Computed values

crystal & space group & experiment & theory & V/N [Å3/atom] \\
\hline
BaSnPbTe$_{3}$ & C2/m & - & PET-MAD-S 1.6 (machine-learned potential) & 36.9 \\
Ba$_{2}$MgSi$_{2}$O$_{7}$ & P-42$_{1}$m & - & SevenNet-0 (machine-learned potential) & 15.8 \\
Ta$_{2}$WB$_{6}$ & R-3m & - & MS-PBEl & 9.0 \\
SrTiNiAs$_{2}$ & I-4m2 & - & PBEsol & 19.5 \\
Li$_{2}$MnBr$_{2}$Cl$_{2}$ & Pmm2 & - & MACE-MPA-0 (machine-learned potential) & 22.7 \\
Pt$_{3}$TeS$_{2}$Se$_{3}$ & Cm & - & rVV10 & 21.8 \\
In$_{2}$Al$_{2}$BAs$_{4}$P & Cm & - & r2SCAN & 22.2 \\
La3Al5SnO14 & P321 & - & HSE06 & 12.7 \\
Ag$_{2}$GeS$_{3}$ & P2$_{1}$/c & Ag2GeS3 (Cmc21): volume = 22.06 Å³/atom (diffraction) & r2SCAN & 22.7 \\
Ru$_{4}$Ni & Immm & - & PET-OMat-S (machine-learned potential) & 13.3 \\
YTaAl & P4/nmm & - & PBEsol & 22.0 \\
BaVSn2F8 & P-1 & - & SevenNet-l3i5 (machine-learned potential) & 17.4 \\
AuZn2Ga & P4/mmm & - & PBEsol & 15.6 \\
CoNiCu6 & R3m & - & r2SCAN & 11.2 \\
SrNi$_{2}$In$_{2}$ & C2/m & - & r2SCAN+rVV10 & 21.0 \\
NaPSe$_{3}$ & P-1 & - & PBEsol & 25.1 \\